Computed values

## Nb2Br5Cl3 (Cm)
vdW-DF-cx results
atomic volume: 25.7 Å³/atom

## CdZnO2 (P3m1)
r²SCAN+D4 results
atomic volume: 13.8 Å³/atom

## Fe3Co2Ni (Cmmm)
PET-OMat-S (machine-learned potential) results
atomic volume: 11.4 Å³/atom

## orthorhombic PdSi
PBE results
atomic volume: 15.1 Å³/atom
observed: volume 14.65 Å³/atom (diffraction)

## InSb3Se2Te4 (Cm)
SevenNet-l3i5+D3(BJ) (machine-learned potential) results
atomic volume: 29.3 Å³/atom

## InGaSeTe (R3m)
LDA results
atomic volume: 28.5 Å³/atom

## HfSnS2Se2 (Pm)
PET-OMAD-S+D3(BJ) (machine-learned potential) results
atomic volume: 22.2 Å³/atom

## pyrite-type AuSb2
PET-MAD-S 1.6 (machine-learned potential) results
atomic volume: 25.7 Å³/atom
observed: volume 24.60 Å³/atom (diffraction)

## Ba2LaNbO6 (C2/m)
PBEsol results
atomic volume: 15.8 Å³/atom
observed: volume 16.10 Å³/atom (diffraction)

## PbSnS2 (Amm2)
PBEsol results
atomic volume: 24.0 Å³/atom

## ordered NiGe0.5Si0.5 (Pmn2_1)
PBE results
atomic volume: 13.0 Å³/atom

## L12 NaPb3
r2SCAN results
atomic volume: 29.3 Å³/atom
observed: volume 29.13 Å³/atom (diffraction)

## W2MoS5Se (Cm)
PBE+D3(BJ) results
atomic volume: 17.7 Å³/atom

## ordered Ba0.5Sr0.5Au2O4 (I-4)
PBE+D3 results
atomic volume: 15.2 Å³/atom

## Ag2In3 (P-3m1)
PBEsol results
atomic volume: 22.2 Å³/atom

## ordered Hg0.75Zn0.25S0.5Se0.5 (Pmm2)
PBEsol results
atomic volume: 25.4 Å³/atom